- Ti₈N₅ in P4̄m2, tetragonal, ε_biax = +1.5% in the (100) plane: PET-MAD-S 1.6 (machine-learned potential) average volume per atom 11.8 Å³/atom
- Ni₂TiBaSb₂ in R3m, rhombohedral, uniaxial [0001] strain of -2%: GGA-PBEsol average volume per atom 21.7 Å³/atom
- Ti₂YLaO₆ in P4/mmm, tetragonal, at a pressure of 6 GPa: GGA-PBEsol average volume per atom 11.3 Å³/atom
- cubic TiPbO₃ in Pm3̄m, cubic, at a pressure of 4 GPa: GGA-PBEsol average volume per atom 11.8 Å³/atom; vs observed: TiPbO3 (P4mm) at ambient pressure: volume = 12.62 Å³/atom (298 K, diffraction)
- NiIrNb₂Si₂ in R3̄m, rhombohedral: vdW-DF-cx average volume per atom 16.4 Å³/atom
- TiTaAl2 in Amm2, +1% biaxial strain in the (010) plane: PET-MAD-S 1.6 (machine-learned potential) average volume per atom 16.5 Å³/atom
- ZnMnAsF in P3m1, trigonal, at a pressure of 6 GPa: GGA-PBEsol average volume per atom 17.4 Å³/atom
- Ti3Co3Ge2Si in P-6: GGA-PBEsol average volume per atom 13.0 Å³/atom
- VFe₂As₃O₁₂ in Cmm2, orthorhombic: PBE+U average volume per atom 10.2 Å³/atom
- CuNi in C2/m, monoclinic, uniaxial [010] strain of +2.4%: r²SCAN average volume per atom 11.0 Å³/atom
- B1 CdTe: CHGNet 0.3.0 (machine-learned potential) average volume per atom 28.9 Å³/atom; vs observed: CdTe (F-43m): volume = 34.01 Å³/atom (diffraction)
- ZnCd₂MgO₄ in Pm, monoclinic: GGA-PBEsol average volume per atom 13.7 Å³/atom